{"formula": "Au2H6Li", "sg": "P321, trigonal", "xc": "PET-OMat-S (machine-learned potential)", "bulk elastic modulus [GPa]": 49}
{"formula": "GePbC2", "sg": "R3m", "xc": "r2SCAN", "electronic DOS in a window of about ±0.2 eV centered on the Fermi energy [states/eV per atom]": 0.338, "average band velocity magnitude at EF [10⁵ m/s]": 4.990}
{"formula": "WN", "sg": "P63/mmc", "xc": "PBEsol", "density [g/cm^3]": 16.46, "mean nearest-neighbor separation [Å]": 2.158, "a-axis length [Å]": 2.832, "c-axis length [Å]": 11.49, "⟨d⟩ from the W site to its 6 NNs [Å]": 2.177, "measured": "WN (hexagonal, P-6m2): density = 15940 kg/m³"}
{"formula": "Al2InP3", "sg": "P3m1, trigonal", "xc": "GFN1-xTB (tight binding)", "bulk elastic modulus [GPa]": 69}
{"formula": "SrGeO3", "sg": "R32", "case": "at 15 GPa", "xc": "PBE", "calculated E_gap [eV]": 1.85, "measured": "SrGeO3 (cubic perovskite, Pm-3m) at ambient pressure: band gap = 2.7 eV"}
{"formula": "copper indium diselenide", "sg": "P-4m2, tetragonal", "case": "[001] axis strained uniaxially by +3%", "xc": "PET-OMat-S (machine-learned potential)", "lowest optical phonon frequency at Γ (imaginary shown as negative) [cm^-1]": 50.97}
{"formula": "BiSbTe3", "case": "atomically thin sheet, under an in-plane biaxial strain of -1.5%", "xc": "r²SCAN+D4", "remark": "doubtful", "CBM depth below vacuum [eV]": 3.99}
{"formula": "Ag2GeO4Pb", "sg": "P-3m1, trigonal", "xc": "LDA", "remark": "without LO-TO splitting", "highest Γ-point phonon frequency [cm^-1]": 544}
{"formula": "H-phase CSTi2", "xc": "r2SCAN", "volume [A^3/atom]": 12.5, "measured": "volume = 12.49 Å³/atom (diffraction)"}
{"formula": "GeSb2SeTe3", "case": "atomically thin sheet, under an in-plane biaxial strain of +1%", "xc": "optB88-vdW", "remark": "doubtful", "CBM depth below vacuum [eV]": 4.38}
{"formula": "CoCrO4Pt2", "sg": "P-1, triclinic", "case": "+2.4% biaxial strain parallel to (010), zero out-of-plane strain", "xc": "PBEsol", "mean nearest-neighbor separation [Å]": 1.965, "distance from cobalt to the closest atom in its first coordination shell [Å]": 1.936, "longest Co–neighbour distance in the first coordination sphere [Å]": 1.938}
{"formula": "AuCuSnBi", "sg": "P3m1", "case": "-1% biaxial strain in the (11-20) plane", "xc": "PBE", "lowest optical phonon frequency at Γ (imaginary shown as negative) [cm^-1]": 66.81}